First-principles data

In the lab, NiF2 (P42/mnm) shows a formation enthalpy of -651.4 kJ/mol, or -2.25 eV/atom (298 K). At the B3LYP level, rutile nickel fluoride (P42/mnm, no. 136) shows a heat of formation of -2.50 eV atom⁻¹.

As measured, ZrB2 (P6/mmm) has a bulk modulus of 215 GPa (AlB2 type). According to RPBE, AlB2-type ZrB2 (P6/mmm) has a B0 of 230 GPa.

According to optB88-vdW, EuB6 (Pm-3m) has a spin magnetic moment μS on the europium atom of 6.68 μB.

When CuFe2S3 (Pnma) is measured, the bulk modulus is 64 GPa (orthorhombic cubanite, powder, 300 K, XRD volume compression). At the DFT (PBE) level, orthorhombic CuFe2S3 shows a B0 of 65 GPa.

When LaFe4Sb12 (Im-3) is measured, the longitudinal speed of sound is 4.6 km/s (skutterudite, 298 K, 99% dense), the transverse speed of sound is 2.71 km/s (skutterudite, 298 K, 99% dense) and the Debye temperature is 305 K. At the DFT (PBE) level, cubic LaFe4Sb12 (Im-3, no. 204) shows a sound velocity, longitudinal of 4.58 km/s, a vT of 2.70 km/s and a Debye temperature of 313 K.

In the lab, ZrAl2 (P63/mmc) shows a = 5.282, c = 8.748 Å (Zn2Mg type). At the r²SCAN+rVV10 level, C14 zirconium dialuminide (P63/mmc, no. 194) shows a unit-cell edge length a of 5.274 Å and a cell parameter along the c axis of 8.714 Å.

As measured, LaBr3 (P63/m) has a formation enthalpy of -904.3 kJ/mol (298.15 K, quoted from Cordfunke and Konings' critical assessment). According to PBE0, hexagonal lanthanum bromide has a heat of formation of -2.27 eV atom⁻¹.

In the lab, Rh (Fm-3m) shows a bulk modulus of 270.5 GPa (fcc). According to vdW-DF-cx, Rh (Fm-3m) has a B0 of 292 GPa.

In the lab, NaBr (Fm-3m) shows a zone-centre TO phonon of 134 cm⁻¹ (infrared reflectivity oscillator fit). According to RPBE, rock-salt sodium bromide (Fm-3m, no. 225) has a TO phonon frequency at Γ of 104 cm^-1.

Measurements on SbSI (Pnma) find a band gap of 1.89 eV (paraelectric orthorhombic Pnma, single crystal, 300 K, optical absorption spectroscopy). At the QSGW level, paraelectric antimony sulfoiodide (Pnma, no. 62) (structure from r2SCAN with the rVV10 vdW correction) shows a calculated energy band gap of 2.71 eV.

When CuAl2O4 (Fd-3m) is measured, the volume is 9.33 Å³/atom (diffraction). According to PET-OMATPES (a learned potential that was trained on r²SCAN), at its own relaxed structure and not DFT's, copper aluminate spinel has a mean atomic volume of 9.3 Å^3/atom.

In experiments on RbF (Fm-3m), the static permittivity is 5.99 (4.2 K). At the DFT-LDA level, rock-salt RbF (Fm-3m) shows a total (electronic + ionic) dielectric constant of 6.2.

As measured, CsCdAuS2 (Cmme) has a volume of 27.93 Å³/atom (diffraction). According to vdW-DF3-opt2, orthorhombic CsCdAuS2 (Cmme, no. 67) has a mean atomic volume of 27.7 Å^3/atom.

According to DFT (PBEsol), calcium metagermanate perovskite (Pnma, no. 62) has a c33 of 316 GPa, a c44 of 118 GPa and a c66 of 136 GPa.

In the lab, Cs2AgBiBr6 (Fm-3m) shows a = 11.29 Å (293 K, powder X-ray diffraction). According to BEEF-vdW, cesium silver bismuth bromide double perovskite has a unit-cell edge length a of 11.635 Å.

According to RPBE, orthorhombic gadolinium manganite (Pnma, no. 62) has a heat of formation of -2.45 eV atom⁻¹.

As measured, Nb3Pb (Pm-3n) has a formation enthalpy of -41.6 kJ/mol (high-temperature direct synthesis calorimetry). At the HSE06 hybrid DFT level, A15 Nb3Pb (Pm-3n, no. 223) shows a heat of formation of -0.01 eV atom⁻¹.

Experimentally, PrPt2 (Fd-3m) has a = 7.709 Å (diffraction). At the rVV10 level, PrPt2 (Fd-3m) shows a unit-cell edge length a of 7.919 Å.

Measurements on Pt5Se4 (P21/c) find a formation enthalpy of -265.4 kJ/mol, or -0.3056 eV/atom (298 K). At the HSE06, corrected for spin-orbit coupling level, luberoite (Pt5Se4) shows a heat of formation of -0.40 eV atom⁻¹.

According to HSE06 hybrid DFT, C15 LaRu2 has a net magnetization of 0.58 μB per atom.

At the revPBE level, Cr7C3 (Pnma) shows a net magnetization of 0.00 μB per atom.

As measured, SiC (F-43m) has a = 4.358 Å (β). At the MS2 level, 3C-silicon carbide (F-43m, no. 216) shows a unit-cell edge length a of 4.352 Å.

Experimentally, Tl3AsS4 (Pnma) has a volume of 27.39 Å³/atom (diffraction). According to r2SCAN meta-GGA, orthorhombic Tl3AsS4 (Pnma, no. 62) has a mean atomic volume of 28.6 Å^3/atom.

As measured, MgNb2O6 (Pbcn) has a = 14.188, b = 5.7, c = 5.033 Å (diffraction, on the paper's own axes). According to DFT (PBEsol), columbite magnesium niobate has a unit-cell edge length a of 14.214 Å, a unit-cell parameter b of 5.705 Å and a cell parameter along the c axis of 5.017 Å.